Simulation summary

Q: What does optB88-vdW give for La3Cu2Sn4 (C2/m)?
A: The computed E<sub>g</sub> is 0.00 eV.

Q: What does r2SCAN give for the scandium manganese boride ScMn<sub>2</sub>B<sub>6</sub> (Immm, #71) (↑↓↑↓ spin stacking of (110) planes)?
A: The V/N is 8.7 Å³/atom.

Q: What does TPSS give for TaSn2PtS8 (P2/m) (remark: doubtful: it includes the strain energy of another functional's geometry)?
A: The enthalpy of formation is -0.47 eV/atom.

Q: What does PBEsol give for Mg3IrO6 (R-3) (-2% biaxial strain in the (0001) plane)?
A: The DOS near E<sub>F</sub> (about ±0.4 eV) is 0.613 states/eV per atom, the total energy per atom referenced to zero strain is 6.561 meV/atom and the direction-averaged in-plane stress σ<sub>ip</sub> (positive for tension) is -4.728 GPa.

Task: estimate the WC result for Hf5Pt3 (P-4m2).
Answer: DOS near E<sub>F</sub> (about ±0.2 eV) 0.694 states/eV per atom

Q: What does PET-OMat-S+D3(BJ) (machine-learned potential) give for C<sub>12</sub>H<sub>10</sub>CuN<sub>12</sub> (P-1, #2) (biaxially strained by +0.75% in the (001) plane)?
A: The total energy per atom referenced to zero strain is 0.080 meV/atom and the direction-averaged in-plane stress σ<sub>ip</sub> (positive for tension) is 0.144 GPa.

Q: What does HISS give for C<sub>5</sub>H<sub>4</sub>N<sub>2</sub>O<sub>3</sub>S<sub>2</sub> (P-1, #2) (external pressure of 2 GPa)?
A: The computed E<sub>g</sub> is 3.35 eV.

Q: What does LDA give for rubidium lead trichloride (R-3c, #167) (remark: doubtful: it includes the strain energy of another functional's geometry)?
A: The enthalpy of formation is -1.60 eV/atom.

Q: What does r2SCAN+rVV10 give for WNbSeTe<sub>3</sub> (P3m1, #156)?
A: The V/N is 25.2 Å³/atom.

Task: estimate the SG4 result for CuAgSi<sub>4</sub>As<sub>6</sub> (Cm, #8).
Answer: V/N 21.1 Å³/atom

Task: estimate the rev-vdW-DF2 result for CN6O (Pnma) (at 3 GPa).
Answer: optical transition energy (median) 6.060 eV

When Cu2ZnSnS4 (I-4) is measured, the volume is 20.02 Å³/atom (293 K, diffraction).
Q: What does PBEsol give for CZTS (P-42m, #111)?
A: The V/N is 19.4 Å³/atom.

Q: What does PBEsol give for the tantalum chromium aluminum carbide TaCr<sub>3</sub>Al<sub>2</sub>C<sub>2</sub> (P3m1, #156)?
A: The frequency of the lowest Γ-point optical mode (negative values denote imaginary frequencies) is 87.64 1/cm.

Task: estimate the LDA result for Mn2YGeSi (I4mm).
Answer: computed E<sub>g</sub> 0.00 eV

Q: What does LAK give for a sheet of B2NSb?
A: The ionization potential (IP) is 4.59 eV.

Task: estimate the PBEsol result for the Co-Pt-Pd compound Co<sub>2</sub>PtPd (Pmmm, #47).
Answer: V/N 12.8 Å³/atom

Q: What does MACE-MPA-0 (machine-learned potential) give for the Mn-Ru-Co compound Mn<sub>14</sub>RuCo (P4/mmm, #123)?
A: The V/N is 11.4 Å³/atom.

Task: estimate the PBEsol result for SbIn<sub>3</sub>S<sub>6</sub> (P2<sub>1</sub>/m, #11).
Answer: V/N 22.7 Å³/atom

Task: estimate the HSE06 result for the lead cadmium fluoride PbCdF<sub>4</sub> (C2/m, #12) (using the PbCuF<sub>4</sub> cell parameters).
Answer: computed lowest direct bandgap 5.279 eV and m<sub>h</sub>* (harmonic average over directions) 3.229 m0

Task: estimate the DD-RSH-CAM result for tetracyanoethylene (P2<sub>1</sub>/c, #14) (biaxially strained by +0.8% in the (010) plane).
Answer: computed E<sub>g</sub> 4.53 eV

Task: estimate the HSE06 result for the yttrium copper selenide Y<sub>3</sub>CuSe<sub>6</sub> (P-1, #2) (remark: doubtful).
Answer: computed lowest direct bandgap 0.542 eV

Q: What does r2SCAN+rVV10 give for TaSnS<sub>3</sub>Se (Pm, #6)?
A: The V/N is 23.1 Å³/atom.

Task: estimate the Stillinger-Weber (force field) result for Zn<sub>4</sub>S<sub>2</sub>SeTe (P3m1, #156).
Answer: frequency of the lowest Γ-point optical mode (negative values denote imaginary frequencies) 55.70 1/cm

Task: estimate the PBEsol result for Au<sub>3</sub>Ga<sub>3</sub>S<sub>3</sub>Te<sub>2</sub>Se (Cm, #8).
Answer: DOS near E<sub>F</sub> (about ±0.4 eV) 0.256 states/eV per atom